Simulation summary

Crystal  Space group  Case  Functional  Theoretical Eg [eV]  experiment
Na3LiBr3Cl  R3m  -  AM05  4.37  -
tantalum tungsten oxide TaWO4  Cmmm  (100)-oriented surface, 14.0 Å slab  GGA-PBE  0.00  -
sodium lithium fluoride Na3LiF4  Pm-3m  -  GGA-PBE  6.34  -
hafnia (HfO2)  Pca21  (100)-oriented surface, 10.4 Å slab  GGA-PBE  4.15  bulk HfO2 (monoclinic, P21/c): band gap 5.7 eV
zinc blende cadmium oxide  -  -  HSE06 hybrid DFT  0.99  CdO (Fm-3m): optical gap 2.1 eV (mostly optical values, may exceed electronic gap)
HfGeSi2N4O2  P1  -  r2SCAN meta-GGA  4.12  -
trogtalite (cobalt diselenide)  -  (001)-oriented surface, 5.8 Å slab  r2SCAN meta-GGA  0.44  bulk CoSe2 (Pa-3): band gap 0 eV (a metal, no gap)
GeSn4SiN8  Pm  -  HSE06@PBE  1.86  -